First-principles data

Crystal	Space group	System	Theory	Remark	Result	expt.
TiO₂	P3₂21	-	DFT (PBE)	-	computed band gap 3.3 eV	TiO2 (anatase, I41/amd): band gap = 3.2 eV
wurtzite InN	P63mc	-1.2% biaxial strain in the (0001) plane	GFN1-xTB (tight binding)	without LO-TO splitting	highest zone-center phonon frequency 438 cm-1	InN (F-43m): highest zone-centre phonon = 457 cm⁻¹ (film, Raman scattering)
TiWTe₈	P422	-	PET-MAD-S 1.6 (machine-learned potential)	-	formation energy -0.2 eV/atom	-
ZrO2	Pca21	+1% biaxial strain in the (001) plane	HSE06@PBE	-	computed smallest direct gap 6.051 eV	unstrained ZrO2 (monoclinic, P21/c): smallest direct gap = 5.3 eV (electron energy loss spectroscopy)
orthorhombic TiNiSi	Pnma	+2% biaxial strain in the (001) plane	rev-vdW-DF2	-	computed band gap 0.0 eV	-
Nb₂C	P3̄m1	+1.5% uniaxial strain along [11-20], other dimensions held	PET-OMAD-S (machine-learned potential)	-	energy relative to the unstrained cell 3.263 meV/atom; uniaxial stress, positive in tension 4.978 GPa	-
filled skutterudite LaFe₄Sb₁₂	-	-	DFT (PBEsol)	-	lattice constant a 9.054 Å; density 8.159 g/cm³; mean distance to the nearest neighbour 2.566 Å	a = 9.148 Å (polycrystal, powder X-ray diffraction)
SnSi₄C₃Ge₂	R3m	at 1.5 GPa	DFT (PBEsol)	-	lattice constant a 3.442 Å; lattice constant c 43.93 Å; density 4.558 g/cm³; mean distance to the nearest neighbour 2.003 Å; shortest distance from Sn to its first shell of neighbours 2.137 Å; longest distance from Sn to its first shell of neighbours 2.137 Å	-
MgZrO₃	Cm	-1.2% biaxial strain in the (001) plane	DFT (r2SCAN)	-	volume 12 Å³/atom	-
SnHfS4	-	sheet, on the lattice of SnPtS4	DFT (PBE)	-	ionization energy 6.5 eV	-
TaSi2CGe2	P3m1	-	DFT (r2SCAN)	-	formation energy 0.3 eV/atom	-
TiSn₂SSe₅	P3m1	+1.5% uniaxial strain along [11-20]	HSE03	-	computed smallest direct gap 0.741 eV	-
AgI	F4̄3m	+3% biaxial strain in the (001) plane	GW (G0W0@PBE)	-	computed smallest direct gap 2.274 eV	unstrained AgI (zincblende, F-43m): band gap = 2.8 eV
SnSi₃CGe₃	Cm	-1% uniaxial strain along [100]	DFT (PBEsol)	-	longest distance from Sn to its first shell of neighbours 2.245 Å; mean transverse strain 0.225 %	-
PbSi₅	C2/m	+3% biaxial strain in the (010) plane	DFT (PBEsol)	-	energy relative to the unstrained cell 17.50 meV/atom; mean in-plane stress, positive in tension 3.772 GPa	-
WMoS₄	-	ultrathin sheet, +1.5% uniaxial strain along a shortest lattice vector, other dimensions held	DFT (PBEsol)	-	electron affinity 4.2 eV	-
WReTe₄	P6̄m2	-	DFT (LDA)	-	volume 24 Å³/atom	-
CdMg4O5	I-4m2	-2.4% biaxial strain in the (001) plane, other dimensions held	SCAN	doubtful	hole mass (harmonic mean over directions) 1.641 m_e	-
Ca₄ZrCr₃O₁₂	Cmmm	-	PBE+U	-	volume 12 Å³/atom	-
Al₃InN₄	P6₃mc	+1% biaxial strain in the (0001) plane	DFT (PBEsol)	-	volume 12 Å³/atom	-
CoNiGe4	R-3m	-	PET-OMat-S (machine-learned potential)	-	shear modulus (Hill average) 33.07 GPa; Young's modulus (Hill average) 91.08 GPa; elastic constant C11 165.5 GPa; elastic constant C12 101.8 GPa; elastic constant C13 103.1 GPa; elastic constant C33 162.1 GPa	-
CdMg₇	P6̄m2	-	DFT (LDA)	-	computed band gap 0.0 eV	-
BaCaNb₂O₆	P4/mmm	-	r2SCAN+rVV10	doubtful	density of states within about 0.2 eV of the Fermi level 0.243 states/eV per atom	-
thiospinel Co₃S₄	-	-0.75% biaxial strain in the (110) plane	DFT (r2SCAN)	-	density of states within about 0.4 eV of the Fermi level 0.643 states/eV per atom	-
Sr2MnO4	I4/mmm	+1.12% shear strain between [100] and [001]	SevenNet-l3i5 (machine-learned potential)	-	energy relative to the unstrained cell 0.291 meV/atom; shear stress 0.623 GPa	-
Nb₅N₆	P6₃/mcm	+3% biaxial strain in the (0001) plane, other dimensions held	DFT (PBEsol)	-	density of states within about 0.4 eV of the Fermi level 0.334 states/eV per atom; energy relative to the unstrained cell 39.55 meV/atom; mean in-plane stress, positive in tension 18.34 GPa	-
KCd₄La	F4̄3m	-	PET-MAD-S 1.6 (machine-learned potential)	-	lowest optical phonon at the zone centre (negative if imaginary) 65.97 cm⁻¹	-
Mg₁₀GeBi	C2	-	DFT (LDA)	-	density of states within about 0.4 eV of the Fermi level 0.420 states/eV per atom	-
Ge₇Si	P3m1	-	Tersoff (force field)	-	volume 22 Å³/atom	-
HgZn₃S₃Te	Cm	-	HSEsol	-	computed band gap 0.8 eV	-
ZnS	P6₃mc	+1.6% biaxial strain in the (0001) plane	HSE06@PBE	-	computed band gap 3.2 eV	unstrained ZnS (zincblende, F-43m): band gap = 3.85 eV (19 K, measured value quoted from literature)
SnPb₂Si₃Ge₆	P31m	-1.6% biaxial strain in the (0001) plane	DFT (PBEsol)	-	lowest optical phonon at the zone centre (negative if imaginary) 35.64 cm⁻¹	-